DFT results

Al3As3BeI2 (space group C2221, no. 20), (0 1 0) face / r2SCAN+rVV10 / semi-local DFT ionization potential (IP): 5.28 eV / semi-local DFT electron affinity (EA): 3.12 eV
H|Si1Ge3|Br at +0.25% strain with 12.5×10¹² holes per cm² / VASP (PBE, rigid bands) / Stark shift of the band gap: -113 meV
F9K4O4PTi2 (space group P21/c, no. 14) / r2SCAN / electronic contribution to the dielectric constant from r2SCAN: 2.37
Ge3HIrNd (space group Cm, no. 8) / r2SCAN (remark: 4f moments left out) / net magnetic moment μ: 0.0 Bohr magnetons per atom
PbSe3 (space group I4/mcm, no. 140), (0 0 1) face / r2SCAN+rVV10 / surface formation energy: 0.2 J/m2
FNZr (space group P4/nmm, no. 129) / r2SCAN+rVV10 / net magnetic moment μ: 0.0 Bohr magnetons per atom
CrO4Sr (space group I41/amd, no. 141) / r2SCAN+rVV10 / density ρ: 3.71 g/cc / E_compound − E_competing phases: 18 meV atom⁻¹ / cohesive energy of the solid: 5.42 eV per atom [expt.: CrO4Sr (monoclinic, P21/c): density = 3.895 g/cm³ (288 K)]
BaLi2S4Ti (space group I-42m, no. 121) / r2SCAN+rVV10 / density ρ: 2.99 g/cc / E_compound − E_competing phases: 30 meV atom⁻¹ / cohesive energy of the solid: 4.61 eV per atom
KHF2 (space group Pa-3) / r2SCAN+rVV10 (remark: without LO-TO splitting) / highest-frequency Γ mode without LO–TO splitting: 1448 cm-1 [expt.: KHF2 (I4/mcm): highest zone-centre phonon = 1450 cm⁻¹ (infrared absorption between 90 and 293 K)]
Ca2Ge4Mg4Pr (space group Immm, no. 71), (1 2 1) face / r2SCAN / surface formation energy: 0.7 J/m2
Ta7AsSe2 (space group P21/m) / r2SCAN / net magnetic moment μ: 0.0 Bohr magnetons per atom
Si: silicon with 1 P and 2 Sb added, and 4 Si removed, in charge state +2, structure ee7ad8 / our DFT code (PBEsol) / ΔE vs. initial structure: -0.34 eV
O25Rb26Si6 (space group P-1, no. 2) / r2SCAN / computed smallest valence-to-conduction band separation at the same k-point: 1.73 eV
B6Ni12Ra (space group R-3m, no. 166) / r2SCAN / net magnetic moment μ: 0.0 Bohr magnetons per atom
cubic Laves phase Al2Sr, (1 1 1) face / PBE / surface formation energy: 0.8 J/m2
Be4GaSbTe4 (space group Imm2) / r2SCAN+rVV10 / cell volume per atom: 24 Å³/atom
CsNaO (space group P4/nmm, no. 129) / HSE06+D3 / cell volume per atom: 19 Å³/atom
olivine-type GeMg2Se4 / HSE06 / computed band gap: 2.4 eV [expt.: band gap = 2.02 eV (orthorhombic, single crystal)]
Mg2N8Ti5 (space group C2/m, no. 12) / r2SCAN / density ρ: 4.38 g/cc / E_compound − E_competing phases: 104 meV atom⁻¹ / cohesive energy of the solid: 5.86 eV per atom / Fermi-level density of states: 0.10 per eV per atom
CsPdSi (space group C2/m) / r2SCAN / ΔEf: -0.4 eV per atom
BaI4Sn (space group C2/m, no. 12) / r2SCAN+rVV10 / density ρ: 4.64 g/cc / E_compound − E_competing phases: 61 meV atom⁻¹ / cohesive energy of the solid: 3.17 eV per atom
LiPPt3 (space group P-62m, no. 189), (10-11) face / r2SCAN / surface formation energy: 1.3 J/m2
Na3SiHS3 (space group R3m) / r2SCAN / ΔEf: -1.1 eV per atom
AlGe6O16V (space group Pmmm, no. 47), (0 0 1) face / r2SCAN+rVV10 / semi-local DFT ionization potential (IP): 7.97 eV / semi-local DFT electron affinity (EA): 6.83 eV
fourfold vacancy in HfO2 at Δμ(O) = −1 eV / VASP (PBEsol, Makov-Payne) / structural relaxation energy associated with the first electron: 1.11 eV / optical trap depth of the first electron: 2.94 eV / Eb: 0.000 eV
Ca3SbN (space group Pm-3m) / r2SCAN+rVV10 / density ρ: 3.77 g/cc / E_compound − E_competing phases: -136 meV atom⁻¹ / cohesive energy of the solid: 4.18 eV per atom
CoSnTh (space group P-62m, no. 189), (10-10) face, non-spin-polarized / r2SCAN+rVV10 / surface formation energy: 1.6 J/m2
PtSi51 (space group P1, no. 1) / r2SCAN / computed band gap: 0.0 eV
AcBeSi (space group I41md, no. 109) / r2SCAN / computed band gap: 0.0 eV
InO8RbW2 (space group P-3m1, no. 164) / r2SCAN / cell volume per atom: 19 Å³/atom [expt.: volume = 18.70 Å³/atom (diffraction)]
N2TiV (space group P63/mmc, no. 194) / r2SCAN / largest atom-resolved magnetic moment: 0.84 μB / magnetization: 0.00 T / absolute spin polarisation at the Fermi level: 0.0 % / energy by which FM order is favored over the best competing order: -32.3 meV per magnetic atom
AlN, doped with 10^16 cm⁻³ Mg, grown at 1400 °C with anion share 0.77 and 10^−5 bar of hydrogen / VASP (PBEsol with hybrid band edges) (remark: hydrogen from H2 or its compound with the anion, whichever gives it the lower chemical potential) / acceptor energy level: 1.22 eV